Computed values

Mn3CoSi4 (space group R3) by DFT-r2SCAN → atomic volume 11.5 A^3/atom
FeCo4Ni4 (space group I4/mmm) by DFT-r2SCAN → bulk modulus 216 GPa
CuMn2O6 (space group P-31m) by r²SCAN+U → ΔH_f -1.25 eV/atom
ScInTe3 (space group R3m) by DFT-r2SCAN → bulk modulus 23 GPa
SrSi6N8 (space group Imm2) by DFT-r2SCAN → calculated band gap 3.71 eV; vs measured: band gap = 3.6 eV (powder, diffuse reflectance edge)
Ca2BeN2 (space group I4/mmm), (110) surface by DFT-r2SCAN → E_vac − E_VBM 3.71 eV
Ca3MgO4 (space group Cmmm) by diffusion Monte Carlo on cohesion (with LDA's fixed nodes, against r²SCAN) → cohesive energy correction ΔE_coh from diffusion quantum Monte Carlo -0.11 eV/atom
Li2SO4·H2O (space group P2_1) by DFT-HSE06 → calculated minimum direct energy gap 7.84 eV
rock-salt TiN (space group Fm-3m) by derived from r²SCAN and from the RPA on formation and cohesion (on r²SCAN's orbitals) → random-phase approximation energy of formation relative to the DFT value 0.183 eV/atom
BaFeO3 (space group P4/mbm) by DFT-r2SCAN → atomic volume 12.3 A^3/atom; vs measured: BaFeO3 (R3m): volume = 13.08 Å³/atom (293 K, diffraction)
C14 ScFe2 (space group P63/mmc) by DFT-r2SCAN → volumetric mass density 5.93 g/cm³, ΔE vs. competing phases 18 meV per atom, atomization energy per atom 4.60 eV/atom, density of states at the Fermi level 0.69 per eV per atom
Mg4MnTe4Se (space group I-4) by DFT-HSE06 (remark: the magnetic order is undecided) → magnetization M 0.00 μB/atom
Ti4Ni4Ge7 (space group I4/mmm), (411) surface, no spin by DFT-r2SCAN → surface formation energy 1.57 J/m^2
La2In (space group P6_3/mmc), ISPIN = 1 by DFT-r2SCAN → ΔH_f -0.48 eV/atom
MnGaB (space group Cmcm) by DFT-r2SCAN → maximum atomic magnetic moment μ_max 2.81 μ_B, μ_0M_s 0.00 T, Fermi-level spin polarization magnitude 0.00 %, lowest energy among non-FM spin configurations, referenced to FM -118 meV per magnetic atom
orthorhombic SiP2 (space group Pbam) by DFT-HSE06 → calculated band gap 1.87 eV; vs measured: optical gap = 1.89 eV (300 K, optical absorption)
alpha-beryllium sulfate by DFT-HSE06 → calculated minimum direct energy gap 9.35 eV
Co2Sc2O3S2 (space group Imm2) by DFT-HSE06 → calculated band gap 0.00 eV
V3Ga2N (space group P4132) by DFT-r2SCAN → volumetric mass density 7.22 g/cm³, ΔE vs. competing phases 5 meV per atom, atomization energy per atom 4.77 eV/atom, density of states at the Fermi level 0.45 per eV per atom; vs measured: density = 7.01 g/cm³ (cubic, calculated from lattice parameter)
TmMn4Si2 (061) (space group Cmmm) by DFT-r2SCAN → surface formation energy 1.77 J/m^2
Sc2NiSi (space group P2_1/m) by DFT-r2SCAN → atomic volume 17.5 A^3/atom
Co2Al3 (space group I4/mmm), u: 7.2, double counting: fixed, bands: pbesol, kelvin: 600 by PBEsol+DMFT at 600 K with U = 7.2 eV and a fixed double counting, paramagnetic → DMFT-calculated electronic gap of the paramagnet 0.0 eV, m*/m_DFT from DMFT 1.61, Sommerfeld parameter γ per f.u. in dynamical mean-field theory (DMFT) 19.1 mJ/(mol K²), largest long-lived local moment along one axis in paramagnetic DMFT 0.31 μ_B, largest equal-time local moment along one axis in DMFT 1.34 μ_B
RaBrCl (space group Pnma) by r²SCAN+rVV10 → volumetric mass density 5.50 g/cm³, ΔE vs. competing phases 82 meV per atom, atomization energy per atom 4.18 eV/atom
SrMg3GeN4 (space group Cm) by DFT-r2SCAN → atomic volume 13.1 A^3/atom